Calculated properties

DFT-PBE predicts that WCrO6 (Cmm2) (+3.6% shear strain between [010] and [001]) has an energy relative to the unstrained structure of 2.503 meV/atom and a shear stress of 1.632 GPa.
DFT-PBE predicts that L12 LuGa3 has a lowest optical phonon frequency at Γ (imaginary shown as negative) of 92.00 cm-1.
DFT (r2SCAN) gives RuRhAl2 (#225) a mean density of states in a window of roughly ±0.2 eV centred on EF of 0.255 states/eV per atom and a mean Fermi velocity ⟨vF⟩ of 8.858 10⁵ m/s.
MACE-MPA-0 (machine-learned potential) predicts that KMo2S6 (Fd-3m) has an E_form of -0.4 eV atom⁻¹.
DFT (r2SCAN) gives BeCd4Se2Te3 (#8) (uniaxially strained by +2% along [001]) an energy relative to the unstrained structure of 1.167 meV/atom and a uniaxial tensile stress (negative in compression) of 0.680 GPa.
AM05 gives lanthanum chromium oxide (#221) (with the lattice vectors of LaVO3) a magnetization M of 0.6 μB/atom.
DFT-PBE predicts that La3LuO6 (Pm) (+1.8% shear strain between [001] and [010]) has a mean nearest-neighbor separation of 2.294 Å, a shortest Lu–neighbor distance in the first coordination shell of 2.153 Å and a longest Lu bond length in the first coordination shell of 2.430 Å.
DFT-PBEsol gives cubic YSn3 (remark: doubtful) a mean density of states in a window of roughly ±0.2 eV centred on EF of 0.458 states/eV per atom and a mean Fermi velocity ⟨vF⟩ of 7.106 10⁵ m/s.
As measured, Si3N4 (amorphous) has an electron mass of 0.5 m_e (film, approximate value). GFN1-xTB (tight binding) predicts that β-silicon nitride (+1% (10-10) biaxial strain, out-of-plane dimension fixed) has a conduction-band effective mass of 1.28 m_0.
rVV10 gives Ge3HfTi2O9 (#99) a directionally averaged hole effective mass (harmonic mean) of 0.738 m_0.
Measurements on PbTiO3 (perovskite, P4mm) find a static permittivity of 190 (practical ceramic, possibly modified). DFT-PBEsol predicts that PbTiO3 (R3m) has a static dielectric constant ε0 of 219.
LAK predicts that CoCu (#194) has a mean density of states in a window of roughly ±0.2 eV centred on EF of 0.422 states/eV per atom, a mean Fermi velocity ⟨vF⟩ of 5.872 10⁵ m/s, a spin polarization near EF of -36.44 % and a largest local spin magnetic moment μ_spin of 1.996 μB.
DFT-PBE gives HfZrNb2O8 (P-4m2) (+1.5% biaxial strain in the (001) plane) a volume of 11 Å³/atom.
PET-MAD-S 1.6 (machine-learned potential) predicts that Li2SiWO6 (#83) (remark: without LO-TO splitting) has a highest-frequency Γ mode without LO–TO splitting of 905 cm-1.
As measured, W0.5Mo0.5SSe (alloy, P63/mmc) has an optical gap of 1.74 eV (nanostructure, UV-Vis absorbance). DFT-PBE gives ordered W0.5Mo0.5SSe (#156) a computed energy band gap of 0.8 eV.
DFT-PBEsol gives AuCd-type MoIr (uniaxially strained by +1% along [010]) a mean density of states in a window of roughly ±0.2 eV centred on EF of 0.676 states/eV per atom, a mean Fermi velocity ⟨vF⟩ of 5.696 10⁵ m/s, an energy relative to the unstrained structure of 2.607 meV/atom and a uniaxial tensile stress (negative in compression) of 5.581 GPa.
PET-MAD-S 1.6 (machine-learned potential) gives Rb4SnS4 (#215) a lowest optical phonon frequency at Γ (imaginary shown as negative) of 50.21 cm-1.
DFT (r2SCAN) predicts that BeHgS2 (#160) has an E_form of -0.6 eV atom⁻¹.
PET-OMat-S (machine-learned potential) gives Ti3Hf2C2N3 (#139) (+2.4% (001) biaxial strain) an energy relative to the unstrained structure of 20.17 meV/atom and an average of the two in-plane principal stresses (tension taken as positive) of 11.66 GPa.
GFN1-xTB (tight binding) predicts that ordered W0.75Mo0.25SSe (#187) has a computed direct gap Eg,dir of 1.157 eV.
DFT (LDA) predicts that D03 Fe3Ga has a magnetization M of 1.6 μB/atom.
PBE+D3 gives PbCd4S4Se (#119) (-3% (100) biaxial strain) a directionally averaged hole effective mass (harmonic mean) of 1.862 m_0.
PW91 predicts that ordered Sb2Se0.5Te2.5 (#12) (uniaxially strained by -0.5% along [100]) has a volume of 33 Å³/atom.
DFT (r2SCAN) gives Pt2Ge (#194) (under an applied pressure of 4.5 GPa) a volume of 15 Å³/atom.
LAK gives Zr6FeTeS (#174) a mean density of states in a window of roughly ±0.2 eV centred on EF of 0.718 states/eV per atom.
DFT-PBE gives Ba2SrPbO (P4/mmm) (+1.2% biaxial strain in the (001) plane) an average of the two in-plane principal stresses (tension taken as positive) of 0.623 GPa.
DFT-PBEsol predicts that Ti6VSiC4 (#187) (+3% (10-10) biaxial strain, out-of-plane dimension fixed) has a magnetization M of 0.1 μB/atom.
DFT-PBE gives a sheet of W2Se3S (+4.8% biaxial strain in its plane) (remark: doubtful) an electron affinity χ of 4.2 eV.
DFT (LDA) gives RuTiO4 (#65) a mean density of states in a window of roughly ±0.2 eV centred on EF of 0.630 states/eV per atom, a spin polarization near EF of -33.76 % and a largest local spin magnetic moment μ_spin of 0.668 μB.
When unstrained ZrSe3 (P21/m) is measured, the volume is 23.89 Å³/atom (diffraction). r2SCAN+D3(BJ) gives zirconium triselenide (#11) (uniaxially strained by +1.5% along [100]) a volume of 24 Å³/atom.
DFT-PBEsol gives paraelectric lithium tantalate (+4.5% (0001) biaxial strain, out-of-plane dimension fixed) a directionally averaged hole effective mass (harmonic mean) of 2.312 m_0 and an average of the two in-plane principal stresses (tension taken as positive) of 11.87 GPa.
DFT (r2SCAN) predicts that O3-potassium chromium disulfide (-3.6% (0001) biaxial strain, out-of-plane dimension fixed) has a mean nearest-neighbor separation of 2.562 Å, a shortest K–neighbor distance in the first coordination shell of 3.033 Å and a longest K bond length in the first coordination shell of 3.033 Å.